DFT results

| Crystal | Symmetry | Case | expt. | Method | Calculated band gap [eV] |
|---|---|---|---|---|---|
| CoB | Cmcm | no spin | CoB (Pnma): band gap 0 eV (a metal, no gap) | r²SCAN+rVV10 | 0.00 |
| Zn2SnGeN4 | Pc | - | - | HSE06 | 2.18 |
| Sr7Al16GeSi16O64 | P1 | - | - | PBEsol | 4.66 |
| Ge2Se | Cmcm | - | - | HSE06 | 0.00 |
| PtCa35N12Te18 | P1 | - | - | HSE06 | 1.97 |
| half-Heusler BiPdY | - | - | band gap 0.1 eV (4.6 K, scanning tunnelling spectroscopy) | HSE06 | 0.31 |
| aragonite-type LaBO3 | - | - | - | HSE06 | 6.68 |
| Sc6WO12 | R-3 | - | - | r²SCAN | 3.63 |